cesium chloride (Fm-3m), using the RbCl cell parameters
functional: GW (G₀W₀@PBE)
calculated minimum direct energy gap: 7.677 eV
observed: unstrained CsCl (Pm-3m): band gap 8.2 eV

niobium nitride (I4₁md)
functional: r2SCAN meta-GGA
K0: 331 GPa
observed: NbN (hexagonal epsilon-NbN, P63/mmc): bulk modulus 373.3 GPa (ceramic, 300 K, ultrasonic interferometry)

Fe4Co5Ni (P4/mmm), +3% uniaxial strain along [100]
functional: DFT (PBEsol)
DOS within ~0.2 eV of EF: 0.918 states/eV per atom
spin polarization near EF: -64.36 %
highest spin magnetic moment among all atomic sites: 2.675 μ_B
elastic strain energy: 2.508 meV per atom
σ_uniaxial (tensile > 0): 2.235 GPa

In₂PAs (P3m1)
functional: SevenNet-0 (machine-learned potential)
remark: without LO-TO splitting
highest Γ-point phonon frequency: 308 cm⁻¹

delafossite YCuO2 (R-3m), +1% uniaxial strain along [0001]
functional: DFT (PBEsol)
cell length a: 3.499 Å
cell length c: 17.10 Å
volumetric mass density: 5.067 g/cm³
mean nearest-neighbour distance: 1.929 Å
shortest Cu–neighbor distance in the first coordination shell: 1.815 Å
d_max from Cu to its first coordination shell: 1.815 Å
observed: unstrained YCuO2 (delafossite, R-3m): a = 3.533, c = 17.136 Å

ZrTi₃O₈ (P2), -1.6% uniaxial deformation along [001]
functional: DFT (PBEsol)
remark: doubtful
conduction-band effective mass: 3.78 mₑ

ZrTi₃N₄ (R-3m), +1.6% equibiaxial strain in (0001)
functional: GFN1-xTB (tight binding)
elastic strain energy: 7.382 meV per atom
mean biaxial stress (tension positive): 6.692 GPa

CaPtGa (Pnma), -1% uniaxial deformation along [100]
functional: r2SCAN meta-GGA
average volume per atom: 20 Å^3/atom
observed: unstrained CaPtGa (Pnma): volume 20.14 Å³/atom (diffraction)

Cd3ZnS3Se (R3m)
functional: DFT (PBEsol)
cell length a: 8.148 Å
cell length c: 10.04 Å
volumetric mass density: 4.986 g/cm³
mean nearest-neighbour distance: 2.423 Å

titanium nitride
functional: PET-OMAD-S (machine-learned potential)
VRH shear modulus G: 166.7 GPa
Hill Young's modulus EH: 418.3 GPa
single-crystal elastic constant C11: 597.1 GPa
single-crystal elastic constant C12: 127.7 GPa
single-crystal elastic constant C44: 132.2 GPa
VRH Poisson's ratio: 0.255
observed: shear modulus 192 GPa (cubic), Young's modulus 350 GPa, C11 625 GPa (cubic), C12 165 GPa (cubic), C44 163 GPa (cubic), Poisson's ratio 0.19 (polycrystal, 298 K)

InSe, sheet
functional: r2SCAN meta-GGA
ionization energy: 6.2 eV

Sr2TeCl2 (Ibam)
functional: DFT (PBE)
conduction-band effective mass: 0.44 mₑ

L12 Pd₃Fe
functional: DFT (PBEsol)
single-crystal elastic constant C44: 109.9 GPa
highest spin magnetic moment among all atomic sites: 3.249 μ_B
VRH Poisson's ratio: 0.327
polycrystalline longitudinal sound velocity: 5.232 km/s
isotropic aggregate VS: 2.656 km/s
elastic Debye temperature θD: 367.8 K
observed: C44 90 GPa (L12 ordered (Cu3Au type), 80 K), ordered moment 3 μB (for Fe, a preliminary value, reduced to 0 K, by neutron diffraction, on an ordered as-cast sample)

Al₅P₃As₂ (I-4m2)
functional: DFT (PBE)
average volume per atom: 22 Å^3/atom

Ca₃HgO₄ (P4/mmm)
functional: SevenNet-l3i5 (machine-learned potential)
average volume per atom: 14 Å^3/atom

Hf₂ZrV (Imm2), -0.5% equibiaxial strain in (001)
functional: DFT (PBE)
average volume per atom: 20 Å^3/atom

YLuTa₂O₈ (P2), +1.2% equibiaxial strain in (010)
functional: MACE-MPA-0+D3(BJ) (machine-learned potential)
average volume per atom: 12 Å^3/atom

h-boron nitride, +1.5% uniaxial deformation along [0001]
functional: DFT-LDA
conduction-band effective mass: 0.53 mₑ

PbGe (F-43m)
functional: DFT-LDA
formation enthalpy: 0.3 eV per atom

indium niobate (Pban)
functional: DFT (PBE)
average volume per atom: 12 Å^3/atom
observed: InNbO4 (P2/c): volume 11.96 Å³/atom (diffraction)

Na₂VNbO₆ (Fm-3m)
functional: DFT (PBEsol)
lowest Γ-point phonon frequency excluding acoustic modes (imaginary reported as negative): -318.1 cm⁻¹

LaScPb (I4/mmm)
functional: DFT (PBEsol)
DOS within ~0.2 eV of EF: 1.550 states/eV per atom
VRH shear modulus G: 22.04 GPa
Hill Young's modulus EH: 58.64 GPa
single-crystal elastic constant C11: 82.54 GPa
single-crystal elastic constant C12: 48.80 GPa
single-crystal elastic constant C13: 35.12 GPa

HfZrCoP (P2₁/m), -2.25% uniaxial deformation along [100]
functional: PET-OMat-S (machine-learned potential)
elastic strain energy: 5.023 meV per atom
σ_uniaxial (tensile > 0): -4.380 GPa

Li2CdSnS4 (Pmn21), +3.6% biaxial strain in the (001) plane
functional: DFT (PBEsol)
harmonic average of the effective mass of holes over crystal directions: 0.559 mₑ
elastic strain energy: 12.33 meV per atom
mean biaxial stress (tension positive): 2.335 GPa

Ti6Ni16Si7 (Fm-3m)
functional: DFT (PBE)
formation enthalpy: -0.7 eV per atom

LaSnAlTiO₆ (F-43m), +2% uniaxial deformation along [111]
functional: HSEsol
remark: doubtful: the cell's symmetry or starting geometry may have kept it from a lower structure
calculated Eg: 3.1 eV

fluorite-type CoSi2 (Fm-3m), -1.5% uniaxial strain along [110]
functional: DFT (PBE)
DOS within ~0.2 eV of EF: 0.330 states/eV per atom
mean Fermi velocity ⟨vF⟩: 7.588 10⁵ m/s

Ba₂ZrTiO₆ (P4mm), -3% equibiaxial strain in (110)
functional: rigid-ion Morse (force field)
remark: doubtful
lowest Γ-point phonon frequency excluding acoustic modes (imaginary reported as negative): 102.7 cm⁻¹

ZrTiSi2 (Pmn21), at 2.5 GPa
functional: DFT (PBE)
cell length a: 3.709 Å
length of lattice vector b: 6.724 Å
cell length c: 5.157 Å
volumetric mass density: 5.041 g/cm³
mean nearest-neighbour distance: 2.531 Å
shortest Si–neighbor distance in the first coordination shell: 2.429 Å

ScAlN₂ (R-3m)
functional: DFT-LDA
conduction-band effective mass: 0.35 mₑ

MoVSe₄ (Cmmm)
functional: DFT (PBE)
average volume per atom: 21 Å^3/atom

GeSiN₂O (Cm), -1.5% uniaxial deformation along [100]
functional: PET-MAD-S 1.6 (machine-learned potential)
average volume per atom: 13 Å^3/atom